Computed values

crystal  space group  case  measured  functional  remark  result
HfPt<sub>8</sub>  I4/mmm  -  a = 8.4, c = 3.955 Å (polycrystal, X-ray diffraction at room temperature)  r2SCAN  -  density 20.50 g/cm³; average nearest-neighbour interatomic distance 2.782 angstrom; a-axis length 8.432 angstrom; unit cell dimension c 3.963 angstrom; mean Hf-site bond distance (CN = 12) 2.789 angstrom
Ga<sub>4</sub>AlBN<sub>6</sub>  R3  -  -  r2SCAN  -  mean atomic volume 10 Å^3/atom
C<sub>8</sub>H<sub>8</sub>OS<sub>2</sub>  P-1  (001)-plane biaxial strain: +1.5%  -  LDA  -  effective mass of electrons 5.19 m_e
Ti<sub>5</sub>CuAl<sub>4</sub>  P4/mmm  -  -  EAM (force field)  -  stiffness matrix element C44 33.73 GPa; Poisson's ratio from the Hill-averaged bulk and shear moduli 0.349; aggregate compressional wave velocity V<sub>P</sub> 5.236 km/s; polycrystalline transverse sound velocity 2.522 km/s; Debye temperature Θ<sub>D</sub> from the average sound velocity 329.4 K
Mn<sub>2</sub>Ga<sub>5</sub>  P4/mbm  under biaxial strain of +3.6% in the (110) plane, other dimensions fixed  -  MACE-MPA-0 (machine-learned potential)  -  strain energy 21.00 meV/atom; average in-plane normal stress (+ tensile, − compressive) 5.529 GPa
IrCuO4  Cmmm  -  -  revTPSS  doubtful: it includes the strain energy of another functional's geometry  ΔE<sub>f</sub> -0.5 eV/atom
vanadium(II) oxide (VO)  P-62m  -  -  PBEsol  -  net spin moment 0.3 μB/atom
WTi<sub>2</sub>Si<sub>2</sub>C<sub>5</sub>  R3m  P = 10 GPa  -  HSE06  -  computed VBM–CBM gap 0.0 eV
ordered In<sub>0.5</sub>Al<sub>0.5</sub>Se  P4/mmm  -  -  optPBE-vdW  -  lowest zone-centre optic mode frequency (negative when imaginary) -56.93 cm-1
Sc4CdCu2Zn  R-3m  -  -  rMS-RPBEl  -  near-Fermi-level density of states (DOS, window half-width ≈ 0.2 eV) 0.728 states/eV per atom
Y2Cr2B3  C2/m  on the lattice of Y2Cr2C3  -  HSEsol  -  near-Fermi-level density of states (DOS, window half-width ≈ 0.2 eV) 0.522 states/eV per atom
Ca2ZnO3  P-3m1  -  -  evGW0@r2SCAN  -  computed VBM–CBM gap 5.3 eV
ordered InSe<sub>0.5</sub>S<sub>0.5</sub>  R3m  -  -  r2SCAN+rVV10  -  hole effective mass (harmonic mean over directions) 0.271 m_e
C<sub>7</sub>H<sub>6</sub>ClNO<sub>4</sub>S  P-1  ε_[001] = -1%, uniaxial  -  r2SCAN+D3(BJ)  -  stress along the uniaxial loading direction (positive for tension) -0.127 GPa
LuCr<sub>2</sub>AlO<sub>6</sub>  R3  -  -  r2SCAN  -  stiffness matrix element C44 120.3 GPa; largest local magnetic moment (spin contribution) 2.593 μB; Poisson's ratio from the Hill-averaged bulk and shear moduli 0.290; aggregate compressional wave velocity V<sub>P</sub> 7.389 km/s; polycrystalline transverse sound velocity 4.019 km/s; Debye temperature Θ<sub>D</sub> from the average sound velocity 614.6 K
Nb<sub>7</sub>Co  Pm-3  -  -  r2SCAN  -  mean atomic volume 17 Å^3/atom
Sr<sub>2</sub>PI  R-3m  -  -  r2SCAN  -  incompressibility 31 GPa
Nb<sub>3</sub>Ru  Pm-3n  -  -  r2SCAN  -  a-axis length 5.139 angstrom; density 9.292 g/cm³; average nearest-neighbour interatomic distance 2.645 angstrom
AgCu<sub>2</sub>In<sub>5</sub>  Cm  (001)-plane biaxial strain: -1.6%  -  HSE06  -  strain energy 3.271 meV/atom; average in-plane normal stress (+ tensile, − compressive) -1.306 GPa
Sn<sub>2</sub>Cd<sub>3</sub>Se<sub>4</sub>Te  Imm2  -  -  MACE-MPA-0 (machine-learned potential)  without LO-TO splitting  highest-frequency Γ mode without LO–TO splitting 167 cm-1
SrNbF<sub>6</sub>  Fm-3m  -  -  r2SCAN  -  mean atomic volume 21 Å^3/atom
BaTiBi<sub>2</sub>  Cmcm  -  -  PBEsol  -  mean atomic volume 32 Å^3/atom
orpiment (diarsenic trisulfide)  P2<sub>1</sub>/c  ε_[001] = -3.6%, uniaxial  unstrained As2S3 (P21/c): volume = 23.38 Å³/atom (diffraction)  r2SCAN+D3(BJ)  -  mean atomic volume 24 Å^3/atom
TiMnFePt  Pmmm  -  -  AM05  -  net spin moment 1.1 μB/atom
Pb<sub>4</sub>CdSe<sub>5</sub>  R-3m  -  -  r2SCAN  doubtful  effective mass of electrons 0.16 m_e
Zr<sub>5</sub>S<sub>4</sub>  I4/m  (001)-plane biaxial strain: +1.5%  -  r2SCAN  -  a-axis length 10.36 angstrom; unit cell dimension c 3.512 angstrom; density 5.154 g/cm³; average nearest-neighbour interatomic distance 2.653 angstrom; minimum distance from Zr to its nearest neighbors 2.643 angstrom; maximum first-shell bond length around zirconium 3.039 angstrom
BaOsF<sub>6</sub>  R-3m  -  -  HSE06  -  largest local magnetic moment (spin contribution) 1.244 μB
Hf2S3Se  -  sheet  -  GLLB-SC  -  effective mass of electrons 0.44 m_e
TiBrI<sub>2</sub>  Ama2  +3% axial strain along [010] at fixed cross-section  -  HSE06+D3(BJ)  -  largest local magnetic moment (spin contribution) 0.930 μB
Ag<sub>2</sub>HfSO<sub>6</sub>  Fm-3m  P = 2.5 GPa  -  HSE06  -  computed VBM–CBM gap 3.9 eV
Mo2Mn  I4/mmm  -  -  OFR2  not the ground state  near-Fermi-level density of states (DOS, window half-width ≈ 0.2 eV) 1.115 states/eV per atom; mean carrier speed at the Fermi energy 3.638 10⁵ m/s; DOS spin polarization near E<sub>F</sub> 48.89 %; largest local magnetic moment (spin contribution) 1.817 μB
SrCaMg<sub>2</sub>Ag<sub>4</sub>  Pmm2  (010)-plane biaxial strain: +1.2%  -  r2SCAN  -  maximum first-shell bond length around calcium 3.960 angstrom; lattice strain perpendicular to the (010) planes -1.030 %